Within DFT (LDA), cubic NbRu₂Pt in Fm-3m (remark: without LO-TO splitting) is found to have a highest Γ-point phonon frequency of 154 cm-1.

Within revPBE+D3(BJ), wurtzite aluminum antimonide (remark: without LO-TO splitting) is found to have a highest Γ-point phonon frequency of 335 cm-1. When AlSb (F-43m) is measured, the highest zone-centre phonon is 319 cm⁻¹ (infrared reststrahlen reflectivity).

Within DFT-PBE, rhombohedral ordered Cd₀.₅Zn₀.₅SnO₃ in R3 (remark: without LO-TO splitting) is found to have a highest Γ-point phonon frequency of 580 cm-1.

RuNi in P4/mmm (+3% uniaxial strain along [100], other dimensions held) was studied in DFT (LDA) (remark: without LO-TO splitting), where its highest Γ-point phonon frequency equals 228 cm-1.

orthorhombic ordered SnPbSe₁.₅Te₀.₅ in Pmmm was studied in PET-OMat-S (machine-learned potential) (remark: without LO-TO splitting), where its highest Γ-point phonon frequency equals 139 cm-1.

Within EAM (force field), orthorhombic MgPb in Pmma (-1.5% equibiaxial strain in (001)) (remark: doubtful: it relaxed to a cell whose proportions differ from the given one's by over 8%; without LO-TO splitting) is found to have a highest Γ-point phonon frequency of 204 cm-1.

TiGe in P63mc (on the lattice of SnGe) was studied in DFT-PBE (remark: without LO-TO splitting), where its highest Γ-point phonon frequency equals 196 cm-1.

rhombohedral Cu₃Ag₃Sn₂ in R3m was studied in MACE-MPA-0 (machine-learned potential) (remark: without LO-TO splitting), where its highest Γ-point phonon frequency equals 157 cm-1.

trigonal ordered Ge₀.₇₅Si₀.₂₅ in P3m1 (-1.5% uniaxial strain parallel to [0001]) was studied in DFT-PBEsol (remark: without LO-TO splitting), where its highest Γ-point phonon frequency equals 398 cm-1.

orthorhombic Li₂PdO₂ in Immm (+3% equibiaxial strain in (100)) was studied in DFT-PBE (remark: without LO-TO splitting), where its highest Γ-point phonon frequency equals 522 cm-1.

tetragonal Pb₃Ti₂SnO₉ in P4/mmm was studied in MACE-MPA-0 (machine-learned potential) (remark: without LO-TO splitting), where its highest Γ-point phonon frequency equals 743 cm-1.

Within PET-OMat-S+D3(BJ) (machine-learned potential), tetragonal ordered In₀.₅Ga₀.₂₅Al₀.₂₅Sb in P-4m2 (remark: without LO-TO splitting) is found to have a highest Γ-point phonon frequency of 312 cm-1.

Within DFT-PBEsol, wurtzite indium antimonide (-1.5% (0001) biaxial strain, out-of-plane dimension fixed) (remark: without LO-TO splitting) is found to have a highest Γ-point phonon frequency of 182 cm-1. In the lab, unstrained InSb (zincblende, F-43m) shows a highest zone-centre phonon of 179.6 cm⁻¹ (300 K, polarized micro-Raman).

Within PBE+D3, SnSSe in P2/m (+3% uniaxial strain along [001], other dimensions held) (remark: without LO-TO splitting) is found to have a highest Γ-point phonon frequency of 290 cm-1.

hexagonal ordered W₀.₅Mo₀.₅Co₃ in P-6m2 was studied in PET-OMat-S (machine-learned potential) (remark: without LO-TO splitting), where its highest Γ-point phonon frequency equals 292 cm-1.

Within DFT-PBEsol, rutile zinc fluoride in P4₂/mnm (+1.6% uniaxial strain parallel to [100]) (remark: without LO-TO splitting) is found to have a highest Γ-point phonon frequency of 504 cm-1. Measurements on unstrained ZnF2 (rutile, P42/mnm) find a highest zone-centre phonon of 522 cm⁻¹ (B2g Raman).

Within DFT-PBE, trigonal ordered Sc₀.₅Ga₀.₅N in P3m1 (-2% equibiaxial strain in (11-20)) (remark: without LO-TO splitting) is found to have a highest Γ-point phonon frequency of 610 cm-1.

Within MACE-MPA-0+D3(BJ) (machine-learned potential), rhombohedral ordered In₀.₅Ga₀.₅S in R3m (+1% equibiaxial strain in (0001)) (remark: without LO-TO splitting) is found to have a highest Γ-point phonon frequency of 314 cm-1.

IrPt in R-3m (+3% biaxial strain in the (10-10) plane) was studied in DFT-PBEsol (remark: without LO-TO splitting), where its highest Γ-point phonon frequency equals 175 cm-1.

Within revPBE+D3(BJ), cinnabar (mercury sulfide) in P3₂21 (-1% equibiaxial strain in (0001)) (remark: without LO-TO splitting) is found to have a highest Γ-point phonon frequency of 311 cm-1. In the lab, unstrained HgS (P3121) shows a highest zone-centre phonon of 342 cm⁻¹ (Raman and infrared spectroscopy).

CSi5N8 in R-3m was studied in MACE-MPA-0 (machine-learned potential) (remark: without LO-TO splitting), where its highest Γ-point phonon frequency equals 934 cm-1.

SiO2 in Fd-3m (+1.2% uniaxial strain along [111]) was studied in Vashishta (force field) (remark: without LO-TO splitting), where its highest Γ-point phonon frequency equals 551 cm-1. Experiment gives unstrained SiO2 (P42/mnm) a highest zone-centre phonon of 966.2 cm⁻¹ (Raman).

Within DFT-PBEsol, 4H-Ge in P63/mmc (remark: without LO-TO splitting) is found to have a highest Γ-point phonon frequency of 283 cm-1. When Ge (Fd-3m) is measured, the highest zone-centre phonon is 301 cm⁻¹ (Raman spectroscopy).

Within SevenNet-l3i5 (machine-learned potential), CoNi2WO6 in R3 (remark: without LO-TO splitting) is found to have a highest Γ-point phonon frequency of 730 cm-1.

Within MEAM (force field), L10 iron platinum in P4/mmm (+0.8% equibiaxial strain in (001)) (remark: without LO-TO splitting) is found to have a highest Γ-point phonon frequency of 224 cm-1.

Within DFT (LDA), 2H-AgInO2 in P63/mmc (-3% biaxial strain in the (0001) plane) (remark: without LO-TO splitting) is found to have a highest Γ-point phonon frequency of 682 cm-1. Experimentally, unstrained AgInO2 (3-layer polytype, R-3m) has a highest zone-centre phonon of 614 cm⁻¹ (powder, Raman).

Within PET-OMAD-S (machine-learned potential), monoclinic MgScTe₂I in P2/m (remark: without LO-TO splitting) is found to have a highest Γ-point phonon frequency of 226 cm-1.

Within DFT-PBEsol, monoclinic ordered HfSn₀.₅Ge₀.₅O₄ in P2/m (remark: without LO-TO splitting) is found to have a highest Γ-point phonon frequency of 783 cm-1.

InGa3AlN5 in Cm was studied in SevenNet-l3i5+D3(BJ) (machine-learned potential) (remark: without LO-TO splitting), where its highest Γ-point phonon frequency equals 710 cm-1.

rhombohedral ordered Sn₀.₃Si₀.₇ in R3m (-2.4% equibiaxial strain in (0001)) was studied in DFT-PBEsol (remark: without LO-TO splitting), where its highest Γ-point phonon frequency equals 475 cm-1.

Within DFT-PBE, CsCl-type TiRu (under 1.5 GPa pressure) (remark: without LO-TO splitting) is found to have a highest Γ-point phonon frequency of 222 cm-1.

Within DFT (LDA), rhombohedral ordered Sn₀.₂₅Si₀.₇₅ in R-3m (remark: without LO-TO splitting) is found to have a highest Γ-point phonon frequency of 508 cm-1.